Task: estimate the DFT-PBE result for L10-ordered FePd.
Answer: net magnetic moment μ 1.61 Bohr magnetons per atom
Experimentally, Fe0.5Pd0.5 (alloy, Fm-3m) has a saturation moment per atom of 1.604 μB.

Task: estimate the DFT-PBEsol result for Al<sub>2</sub>GaScN<sub>4</sub> [P3m1, no. 156] (remark: doubtful).
Answer: electron effective mass 0.27 m_e